periclase (magnesium monoxide) by PBE+D4 => average volume per atom 9.6 Å3/atom [experimental value: volume = 9.35 Å³/atom (300 K, diffraction)]
ZnGa2S4 (space group P-42m) by GGA-PBEsol (remark: doubtful) => mean nearest-neighbour distance 2.294 Å, minimum nearest-neighbour distance for Ga 2.290 Å
monoclinic lutetium scandium aluminum oxide LuScAl2O6 (space group P21/c, monoclinic) by PBEsol0 => calculated band gap 5.30 eV
hexagonal chromium iron germanide CrFeGe (space group P-62m, hexagonal) by PET-OMat-S (machine-learned potential) (remark: doubtful: it relaxed to a cell whose proportions differ from the given one's by over 8%) => formation energy 0.02 eV atom⁻¹